Computed values

* ordered K0.5Rb1.5SeBr3Cl3 (R3m): PBE+D3(BJ) cell volume per atom 30 Å³ per atom
* (100)-oriented Cu2ZnPbS4 surface (I-4), thickness t = 13.9 Å: PBE near-Fermi-level density of states (DOS, window half-width ≈ 0.2 eV) 0.684 states/eV per atom
* ordered NaLiTe0.5Se0.5 (R3m), neutral missing Na atom (v_Na) (next to 6 Li, 3 Se and 1 Te), 24-atom simulation cell, with respect to the elemental phases: SevenNet-l3i5 (machine-learned potential) E_form 1.6 eV
* (100)-oriented ordered Sn0.5Ge0.5O2 surface (P-42_1m), thickness t = 9.2 Å: PBE0@PBE ionization energy 9.8 eV
* AgSnSe2 (R-3m), neutral missing Sn atom (v_Sn), 28-atom simulation cell, with respect to the elemental phases: PBE E_form 1.5 eV
* AlSb (F-43m): PBE B0 50 GPa [measured: bulk modulus = 56 GPa]
* ordered Cd0.5Hg0.5S0.5Se0.5 (R3m): PBE theoretical band gap 0.0 eV
* HfZrCN (R3m): PBE unit-cell parameter a 3.270 Å, c-axis length 16.06 Å
* ordered In0.5Al0.5P0.5As0.5 (P3m1): PBE cell volume per atom 25 Å³ per atom
* (001)-oriented Si2C surface (Fd-3m), thickness t = 4.0 Å: PBEsol surface energy 0.9 J/m^2
* LaSn2 (Cmmm): PBEsol near-Fermi-level density of states (DOS, window half-width ≈ 0.2 eV) 0.523 states/eV per atom
* (101)-oriented C16 Zr2Rh surface, thickness t = 8.4 Å: r²SCAN+SOC near-Fermi-level density of states (DOS, window half-width ≈ 0.2 eV) 1.152 states/eV per atom
* (0001)-oriented beta-Si3N4 surface, thickness t = 5.9 Å: PBE0@PBE theoretical lowest direct band-gap energy E_dir 4.366 eV [measured: bulk Si3N4 (c (cubic), Fd-3m): band gap = 4.8 eV]
* (001)-oriented FeSi-type RuSi surface (P2_13), thickness t = 9.5 Å: PBE mean NN distance 2.418 Å, slab thickness between the outermost nuclei 7.829 Å, min. internuclear distance 2.392 Å
* Ta2O5 (Cmmm), (010) surface, 13.1 Å film: vdW-DF-cx (remark: doubtful: it includes the strain energy of another functional's geometry) surface energy 1.0 J/m^2
* PdTeSe (P3m1), (11-20) surface, 3.9 Å film: PBEsol electron affinity (EA) 4.1 eV
* Ga3AsN2 (Cmc21), (010) surface, 8.9 Å film: LDA ionization energy 5.4 eV
* ordered TiGa0.5Al0.5 (Cmmm): LDA near-Fermi-level density of states (DOS, window half-width ≈ 0.4 eV) 0.773 states/eV per atom
* Si2AsP (Cm): PBE+D4 (remark: doubtful: it includes the strain energy of another functional's geometry) formation enthalpy -0.1 eV/atom
* SnO (Pmn2_1), two-dimensional structure, 2-layer stack: rVV10 theoretical band gap 2.1 eV [measured: SnO (P4/nmm): optical gap = 4.2 eV (nanostructure, 1 layer, electron energy-loss onset)]
* Al6As2PSb3 (P31m): PBEsol (remark: doubtful: the gap is so narrow that the bands may be inverted) hole effective mass (harmonic mean over directions) 0.239 m_e
* (11-20)-oriented ordered CdS0.6Se0.4 surface (R3m), thickness t = 4.3 Å: PBE ionization energy 5.9 eV
* Cr2F5 (C2/c): PBEsol+U largest atomic spin magnetic moment 3.772 Bohr magnetons [measured: ordered moment = 3.59 μB (for Cr, 2 K, neutron powder diffraction)]
* Pt2CuAl (P4/mmm), Sn replacing Al (Sn_Al), Sn doping level: 25%: PBEsol near-Fermi-level density of states (DOS, window half-width ≈ 0.4 eV) 0.239 states/eV per atom